Simulation summary

Calculations on La2O6ScTi (P4/mmm, no. 123) with MACE-MPA-0 (machine-learned potential) yield a V/N of 12.9 Å3/atom. Calculations on CaCo2O6Zr (R32, no. 155) (at 3 GPa) with MACE-MPA-0 (machine-learned potential) yield a V/N of 10.3 Å3/atom. Calculations on ordered Zr0.8Ti0.2N (R-3m, no. 166) (-0.5% biaxial strain in the (0001) plane) with DFT (PBEsol) yield a V/N of 11.3 Å3/atom. With MS2, we obtain for chalcopyrite CdGeAs2 (I-42d) a V/N of 25.0 Å3/atom. With WC, we obtain for O2Ti (P42/nmc, no. 137) a V/N of 9.7 Å3/atom. Measurements on O2Ti (P42/mnm) find a volume of 10.38 Å³/atom (diffraction). Calculations on CdS3Zn2 (P3m1, no. 156) (-2.4% uniaxial strain along [1-100]) with r2SCAN meta-GGA yield a V/N of 21.2 Å3/atom. Calculations on ordered Zn0.5Cd0.5In2Se4 (C2, no. 5) (-1% uniaxial strain along [001]) with DFT (PBEsol) yield a V/N of 27.2 Å3/atom. With vdW-DF-C09, we obtain for ScAlO3 (R3c) a V/N of 9.8 Å3/atom. Experiment gives ScAlO3 (Pnma) a volume of 9.30 Å³/atom (diffraction). Calculations on ordered Ta3Sn0.5Ge0.5 (Pm-3, no. 200) (+1.5% biaxial strain in the (001) plane) with DFT (PBE) yield a V/N of 18.5 Å3/atom. With DFT (PBE), we obtain for C9Pr7V4 (C2/m, no. 12) a V/N of 18.1 Å3/atom. Calculations on O2Si (P212121, no. 19) with PBE+D3 yield a V/N of 12.8 Å3/atom. Experiment gives it a volume of 15.57 Å³/atom (diffraction). With LAK, we obtain for cubic O3SrZr a V/N of 14.6 Å3/atom. In experiments on O3SrZr (Pnma), the volume is 13.79 Å³/atom (diffraction).